First-principles data

compound	space group	case	lab value	method	calculated E_g [eV]
Al2Sc3Zn	P4/mmm, no. 123	(110) biaxial strain, ε = +1.5%	-	SCAN+rVV10	0.00
CaF6Ni	R-3, no. 148	under uniaxial strain of +4.5% in the [1-100] direction	-	r²SCAN	2.28
Sb2Zr	I4/mcm, no. 140	-	-	HSEsol	0.00
AsBeCs2PRb2	R3m, no. 160	-	-	HSE06	1.45
CIn2Ru2Y	P4/mmm, no. 123	-	-	HSE06	0.00
VIr3	Pm-3m	+1.5% uniaxial strain along [001]	-	HSE06	0.00
Cl6HfRb2	R-3, no. 148	-	-	SG4	4.09
Cu2S3Si	Cmc21, no. 36	(010) biaxial strain, ε = +1.5%	unstrained Cu2S3Si (Cc): band gap = 2.56 eV (powder)	r2SCAN+D3(BJ)	1.47
VCr2	Fd-3m	-	-	HSEsol	0.00
orthorhombic S2Si	-	-	-	HSE06+D3	4.04
AuFe2Ir	C2/m, no. 12	-	-	vdW-DF-cx	0.00
InAl4P4Sb	R3m	+3% uniaxial strain along [11-20]	-	HSE06	0.71